DFT results

At the DD-RSH-CAM level, NiMg3O4 (Pm-3m) (uniaxially strained by +3% along [110], zero transverse strain) shows a highest spin magnetic moment among all atomic sites of 1.824 Bohr magnetons. According to r2SCAN, NiCuO2 (C2/m) (+1% biaxial strain parallel to (001), zero out-of-plane strain) (remark: doubtful) has a highest spin magnetic moment among all atomic sites of 1.565 Bohr magnetons, a total energy per atom referenced to zero strain of 2.421 meV atom⁻¹ and a half-trace of the in-plane stress tensor (compression negative) of 3.990 GPa. According to HSE12s, rutile VO2 has a highest spin magnetic moment among all atomic sites of 0.887 Bohr magnetons. At the r2SCAN level, CrAuSe2 (R3m) shows a highest spin magnetic moment among all atomic sites of 3.058 Bohr magnetons. At the PBEsol level, CuGdO2 (P63/mmc) ((0001) biaxial strain, ε = -3%) shows a highest spin magnetic moment among all atomic sites of 6.832 Bohr magnetons, a total energy per atom referenced to zero strain of 16.89 meV atom⁻¹ and a half-trace of the in-plane stress tensor (compression negative) of -5.923 GPa. According to HSEsol, V2WTaS8 (Pmm2) ((010) biaxial strain, ε = +0.8%) has a highest spin magnetic moment among all atomic sites of 1.440 Bohr magnetons. As measured, unstrained Cu2MnSnS4 (I-42m) has an ordered moment of 4.28 μB (single crystal, for Mn, 2 K, single-crystal neutron diffraction). According to HSE06, stannite Cu2MnSnS4 (I-42m) (+1.5% biaxial strain in the (110) plane) has a highest spin magnetic moment among all atomic sites of 4.479 Bohr magnetons, a total energy per atom referenced to zero strain of 3.410 meV atom⁻¹ and a half-trace of the in-plane stress tensor (compression negative) of 1.740 GPa. According to HSE06, MnLaBaO4 (I4mm) has a highest spin magnetic moment among all atomic sites of 3.403 Bohr magnetons. At the r2SCAN level, CoCu2GeSe4 (I-42m) shows a highest spin magnetic moment among all atomic sites of 2.111 Bohr magnetons. According to HSE06, MgCdCo2O4 (R3m) (remark: not the ground state) has a highest spin magnetic moment among all atomic sites of 2.592 Bohr magnetons. According to PBEsol, K2CrH5 (P4/mmm) has a highest spin magnetic moment among all atomic sites of 2.274 Bohr magnetons. According to mBEEF, VRb2Cl3F (Immm) (under uniaxial strain of +0.8% in the [001] direction) (remark: not the ground state) has a highest spin magnetic moment among all atomic sites of 2.700 Bohr magnetons. According to LDA+U, VClBr3 (Pmn21) (at a pressure of 2 GPa) has a highest spin magnetic moment among all atomic sites of 1.068 Bohr magnetons. In experiments on Ni2GeO4 (spinel, Fd-3m) at ambient pressure, the ordered moment is 2.2 μB (for Ni, neutron diffraction). At the MS-B86bl level, spinel Ni2GeO4 (at a pressure of 12 GPa) shows a highest spin magnetic moment among all atomic sites of 1.644 Bohr magnetons. At the HSE06 level, Al4FeMn (P4/mmm) shows a highest spin magnetic moment among all atomic sites of 1.534 Bohr magnetons. According to HSE06+D3(BJ), FeAs2O (Pmc21) (uniaxially strained by -3.6% along [100], zero transverse strain) has a highest spin magnetic moment among all atomic sites of 3.490 Bohr magnetons. According to PBEsol+U, CrZnF6 (R-3) (under uniaxial strain of -2.4% in the [0001] direction) has a highest spin magnetic moment among all atomic sites of 1.989 Bohr magnetons. At the r2SCAN level, PtNiF6 (R-3) ((10-10) biaxial strain, ε = +0.75%) shows a highest spin magnetic moment among all atomic sites of 1.736 Bohr magnetons, a total energy per atom referenced to zero strain of 0.407 meV atom⁻¹ and a half-trace of the in-plane stress tensor (compression negative) of 0.736 GPa. According to HSE06, ordered MnS0.25Te0.75 (R3m) (remark: not the ground state) has a highest spin magnetic moment among all atomic sites of 4.679 Bohr magnetons. Experiment gives unstrained NiNaO2 (monoclinic Jahn-Teller distorted layered structure, C2/m) an ordered moment of 1 μB (powder, for Ni, neutron diffraction). At the r2SCAN+rVV10 level, NiNaO2 (P21/c) (+4.5% shear deformation between [100] and [010]) shows a highest spin magnetic moment among all atomic sites of 0.863 Bohr magnetons, a total energy per atom referenced to zero strain of 4.017 meV atom⁻¹ and a shear stress of 2.950 GPa. According to PBEsol+SOC, CaFeOS (P21) has a highest spin magnetic moment among all atomic sites of 3.173 Bohr magnetons and a largest orbital moment magnitude on any atom of 0.108 Bohr magnetons. At the PBEsol level, RuRb4O4 (C2/m) (+3.38% shear deformation between [100] and [010]) shows a highest spin magnetic moment among all atomic sites of 1.027 Bohr magnetons, a total energy per atom referenced to zero strain of 0.565 meV atom⁻¹ and a shear stress of 0.256 GPa. At the HSE06 level, Na2CoSnI6 (R3) (remark: doubtful: the run may have ended in a false, metastable or unconverged electronic or spin state) shows a highest spin magnetic moment among all atomic sites of 1.904 Bohr magnetons. According to PBEsol+SOC, GdOF (P4/nmm) has a highest spin magnetic moment among all atomic sites of 6.748 Bohr magnetons and a largest orbital moment magnitude on any atom of 0.013 Bohr magnetons. According to HSE03, Ni2AlCu3O6 (C2/m) has a highest spin magnetic moment among all atomic sites of 0.945 Bohr magnetons and an enthalpy of mixing ΔH_mix from the R-3m end members CuNiO2 and CuAlO2 of 0.205 meV atom⁻¹. At the PBEsol level, CrBa2SbSO5 (I4mm) shows a highest spin magnetic moment among all atomic sites of 2.489 Bohr magnetons. At the AM05 level, VInO3 (R-3) shows a highest spin magnetic moment among all atomic sites of 1.798 Bohr magnetons. At the r2SCAN+rVV10 level, HgMn3Te4 (P1) (under uniaxial strain of +1.5% in the [010] direction) shows a highest spin magnetic moment among all atomic sites of 4.506 Bohr magnetons. As measured, unstrained CrCl3 (hexagonal) has an ordered moment of 2.7 μB (for Cr, neutron diffraction). At the mTASK level, CrCl3 (R-3c) (in the unit cell of MoCl3) shows a highest spin magnetic moment among all atomic sites of 3.304 Bohr magnetons. At the HSE06 level, FeVF6 (R-3) ((0001) biaxial strain, ε = -1%) shows a highest spin magnetic moment among all atomic sites of 4.277 Bohr magnetons, a total energy per atom referenced to zero strain of 0.271 meV atom⁻¹ and a half-trace of the in-plane stress tensor (compression negative) of -0.316 GPa. According to PBEsol, ScGdO3 (Pnma) (under uniaxial strain of -3% in the [001] direction) has a highest spin magnetic moment among all atomic sites of 6.844 Bohr magnetons, a total energy per atom referenced to zero strain of 7.304 meV atom⁻¹ and a uniaxial stress σ (positive in tension) of -6.132 GPa. According to LDA, RuLu2LiO6 (P21/c) (under uniaxial strain of -2.4% in the [010] direction) has a highest spin magnetic moment among all atomic sites of 1.854 Bohr magnetons.